Crystal  Space group  Case  Functional  Volume [Å³ per atom]  lab value
As1 Bi1 Ni2  P-6m2  (0001) biaxial strain, ε = -1.5%  GGA-PBEsol  16  -
Ag2Se (silver selenide)  Fm-3m  (001) biaxial strain, ε = +1.2%  PET-OMAD-S (machine-learned potential)  21  unstrained Ag2Se (P212121): volume 19.80 Å³/atom (diffraction)